cubic TiBaO₃ in Pm3̄m, using the SrTiO₃ cell parameters by PBEsol (remark: doubtful) => static permittivity 274.4 [observed: unstrained TiBaO3 (cubic, Pm-3m): static permittivity = 1610 (448 K, at 1 MHz)]
anti-CdCl2-type Cs₂O by PBEsol => static permittivity 11.7
orthorhombic ordered Sn₀.₅Ge₀.₅O₂ in Cmmm by PBEsol (remark: doubtful) => static permittivity 13.7
CaF2 in Fm-3m, -2.4% biaxial strain in the (001) plane by PBEsol => static permittivity 7.3 [observed: unstrained CaF2 (Fm-3m): static permittivity = 6.76 (at 100 kHz)]
CsCl-type RbCl, (110)-plane biaxial strain: +0.5% by PBEsol => static permittivity 7.8 [observed: unstrained RbCl (NaCl type, Fm-3m): static permittivity = 5]
cubic ZnS, +2% biaxial strain in (111), no Poisson relaxation by PBE => static permittivity 10.1 [observed: unstrained ZnS (F-43m): static permittivity = 8.9 (300 K, oscillator fit to infrared reflectivity)]
orthorhombic ordered Hf₀.₅Ti₀.₅O₂ in Pmc2₁, (100)-plane biaxial strain: +0.75% by PBEsol => static permittivity 15.5 [observed: unstrained Hf0.5Ti0.5O2 (alloy, Pbcn): static permittivity = 33 (293 K, dielectric measurement at 1 kHz)]
K3NaS2O8 in P-3m1, at 10 GPa by PBEsol => static permittivity 5.4